| Crystal | Symmetry | Case | Functional | Remark | net magnetic moment μ [μB/atom] | measured |
|---|---|---|---|---|---|---|
| (10-11)-oriented Ni2Co2Fe surface | No. 166 | d_slab = 6.4 Å | DFT-PBEsol | - | 1.5 | - |
| Pt3MnO8 | No. 166 | - | HSEsol | not the ground state | 0.2 | - |
| AlNiPt2Co2 | - | (110)-oriented slab, with a thickness of about 8 Å | DFT (LDA) | - | 0.6 | - |
| Cs2RbMnO4 | Imm2 | (100) surface, 6.3 Å film | DFT-HSE06 | - | 0.2 | - |
| GaCo2Y2 | No. 15 | - | vdW-DF-cx | - | 0.1 | - |
| AgCu2Co7 | No. 38 | - | DFT-r2SCAN | - | 1.3 | - |
| (110)-oriented PdPtFe2 surface | No. 123 | d_slab = 7.6 Å | HISS | doubtful: the run may have ended in a false, metastable or unconverged electronic or spin state | 1.9 | - |
| (100)-oriented NiPdCo surface | No. 12 | d_slab = 10.6 Å | DFT-r2SCAN | - | 1.0 | - |
| (100)-oriented Ni3Pt2Co2 surface | No. 12 | d_slab = 12.0 Å | BEEF-vdW | - | 0.9 | - |
| (101)-oriented AlCu2Co2 surface | No. 139 | d_slab = 8.2 Å | DFT-HSE06 | doubtful: the cells may be in different spin or electronic states, so their differences needn't come from the stated change | 0.7 | - |
| (110)-oriented PdCo2Fe3 surface | No. 123 | d_slab = 5.8 Å | DFT-r2SCAN | - | 2.2 | - |
| (10-10)-oriented Fe3VZr2 surface | No. 194 | d_slab = 8.7 Å | DFT-r2SCAN | doubtful | 0.7 | - |
| RaMnSbF | P4/nmm | - | DFT-HSE06 | not the ground state | 1.2 | - |
| EuGa2Al2 | I4/mmm | - | PBEsol+SOC | - | 1.4 | saturation moment per atom 1.4 μB (tetragonal ordered BaAl4-type, Al on 4d and Ga on 4e, single crystal, 1.8 K, magnetisation isotherms up to 7 T) |
| (11-20)-oriented HCoOCl surface | No. 186 | d_slab = 6.6 Å | HISS | - | 0.8 | - |
| Ni5Pd2Co2 | - | (100)-oriented slab, thickness t ≈ 10 Å (ordered-cell indices), Fe substitution at the outermost Co sites | WC | - | 1.0 | - |
| (110)-oriented PdPt4Fe5 surface | No. 10 | d_slab = 6.9 Å | DFT-r2SCAN | - | 1.8 | - |
| SnCr4S8 | No. 216 | - | DFT-PBEsol | - | 0.9 | - |
| (11-20)-oriented AlCoIr2 surface | No. 156 | d_slab = 6.8 Å | DFT (LDA) | - | 0.3 | - |
| (100)-oriented Ni8Ti surface | No. 139 | d_slab = 14.9 Å | DFT-r2SCAN | - | 0.4 | - |
| (001)-oriented Rh6IrFe2 surface | No. 12 | d_slab = 19.3 Å | DFT-r2SCAN | - | 0.9 | - |
| Fe2CoAl | F-43m | (110) surface, 4.0 Å film | DFT-r2SCAN | - | 1.7 | - |
| CuCd2P2O8 | No. 2 | - | HISS | - | 0.1 | - |
| NbRhCoGa | F-43m | (110) surface, 4.3 Å film | BEEF-vdW | - | 0.0 | - |